Calculated properties

With PET-OMat-S (machine-learned potential), we obtain for V_N (q = 0) in CNNbTa (R3m, #160) (28-atom supercell, referenced to the pure elements) an energy of formation of 1.4 eV.

Calculations on a neutral Te-on-Ni antisite in 1T-NiTe2 (P-3m1) (27-atom cell, Ni-rich) with PET-OMat-S (machine-learned potential) yield an energy of formation of 2.5 eV.

Calculations on As_Te (next to 1 Hf and 2 Ti) in ordered Hf0.5Ti0.5SeTe (Pm, #6) (1 out of 8) with SevenNet-0 (machine-learned potential) (remark: doubtful: it includes the strain energy of another functional's geometry) yield a substitutional energy of 0.5 eV.

With PBE, we obtain for the (010) CoCuNi surface (Imm2, #44) (slab thickness = 7.0 Å) a calculated VBM–CBM gap of 0.0 eV.

Calculations on C2HfSi (P3m1, #156) with HSE06@PBE yield a calculated lowest direct band-gap energy E_dir of 2.002 eV.

With r2SCAN, we obtain for ordered Ta0.5Nb1.5O5 (Pm, #6) a calculated VBM–CBM gap of 3.1 eV.

Calculations on ordered PbHf0.75Zr0.25O3 (I4mm, #107) with SevenNet-0 (machine-learned potential) yield a volume of 15 A^3/atom.

Calculations on Mg2Zn3S3Se2 (R3m) with PBEsol yield an a of 3.935 Å, a unit cell dimension c of 48.78 Å, a calculated density of 3.800 g/cm³, a mean nearest-neighbor separation of 2.379 Å and a shortest interatomic distance of 2.315 Å.

Calculations on Cu_Ni in B2CNi2Y (I4/mmm, #139) (10% Cu-doped) with LDA yield a density of states within about 0.4 eV of the Fermi energy of 0.415 states/eV per atom.

With PBE, we obtain for MgCu2-type Ni2Sc (remark: doubtful: the average over energy may be far from the value at the Fermi level itself, and can even change the other way) a density of states within about 0.4 eV of the Fermi energy of 0.795 states/eV per atom.

Calculations on the (11-20) AlN2Y surface (R3m, #160) (slab thickness = 5.1 Å) with LDA yield a VBM depth below vacuum of 3.8 eV.

Calculations on rhombohedral LiNbO3 (R3c, #161) with SevenNet-0 (machine-learned potential) yield a volume of 11 A^3/atom. As measured, it has a volume of 10.61 Å³/atom (293 K, diffraction).

Calculations on the (100) rutile-type O2Si surface (slab thickness = 10.5 Å) with PBEsol yield a VBM depth below vacuum of 8.6 eV. Experiment gives O2Si (amorphous) an ionisation energy of 9.4 eV.

With LDA, we obtain for CrMoSi4 (C2/m, #12) a density of states within about 0.4 eV of the Fermi energy of 0.166 states/eV per atom.

Calculations on the (11-20) surface of GaInAsSb (R3m) (8.8 Å film) with PBE yield an EA of 4.0 eV.

Calculations on Ge2N4Sn (Pm, #6) with MACE-MPA-0 (machine-learned potential) yield a bulk modulus B of 140 GPa.

With PBEsol, we obtain for V_Ge (q = 0) in ordered Sn1.5Ge1.5N4 (R3, #146) (supercell size: 28 atoms) a total spin moment m_s of the cell of 4 Bohr magnetons and a largest local spin magnetic moment μ_spin of 0.812 Bohr magnetons.

With LDA, we obtain for FeGa2Pt (P4/mmm, #123) a calculated VBM–CBM gap of 0.0 eV.

With SevenNet-0 (machine-learned potential), we obtain for GeMo2Si5V (Cm, #8) a lowest zone-centre optic mode frequency (negative when imaginary) of 99.96 1/cm.

With BLYP, we obtain for the (10-11) rhombohedral Bi surface (slab thickness = 7.5 Å) (remark: doubtful: it includes the strain energy of another functional's geometry) a surface energy σ of 0.0 J/m^2. When Bi (phase not stated) is measured, the mean surface energy is 0.5 J/m² (513 K).

With PBE0@PBE, we obtain for the (110) zinc-blende InP surface (slab thickness = 12.6 Å) a calculated VBM–CBM gap of 2.3 eV. In experiments on bulk InP (F-43m), the band gap is 1.35 eV (300 K).

With LDA, we obtain for SiGe5N8 (I-4) a volume of 11 A^3/atom.

Calculations on a (0001)-oriented film of Al (thickness ≈ 12 Å) with LDA yield an E_vac − E_F of 4.3 eV.

With PET-MAD-S 1.6 (machine-learned potential), we obtain for Si (Cmcm) a volume of 20 A^3/atom. As measured, Si (Fd-3m) has a volume of 20.02 Å³/atom (diffraction).

With revPBE+D3(BJ), we obtain for the (110) surface of zinc-blende ZnSe (F-43m) (12.0 Å film) a calculated VBM–CBM gap of 1.9 eV. As measured, bulk ZnSe (F-43m) has a band gap of 2.82 eV.

With r2SCAN+D4, we obtain for CdMgSe6Zn4 (P3m1, #156) a calculated VBM–CBM gap of 1.7 eV.

Calculations on ordered InP0.5Sb0.5 (R3m, #160) with PET-OMat-S (machine-learned potential) yield a bulk modulus B of 43 GPa.

With PET-OMAD-S (machine-learned potential), we obtain for IrPtAl2 (P4/mmm) a volume of 14 A^3/atom.

Calculations on MnPdTe2 (P-3m1, #164) with PW91 (remark: doubtful: it includes the strain energy of another functional's geometry) yield a formation energy from the elements of -0.2 eV/atom.

Calculations on Bi_Pb (site 2 of 2) in ordered PbZr0.5Ti0.5O3 (P4mm, #99) (1 out of 8) with vdW-DF-cx (remark: doubtful) yield a total spin moment m_s of the cell of 0.925 Bohr magnetons and a largest local spin magnetic moment μ_spin of 0.219 Bohr magnetons.

Calculations on V_O (q = 0) (site 1 of 5) in NbO5Ta (Pm, #6) (supercell size: 28 atoms) with PBE yield a mean radial shift ⟨Δr⟩ of the defect's first neighbours (negative if inward) of 0.098 Å and a maximum host-atom displacement of 0.240 Å.

With SCAN, we obtain for Cl substituting for O in CuO (P42/mmc) (1 in 16) a density of states within about 0.4 eV of the Fermi energy of 0.565 states/eV per atom.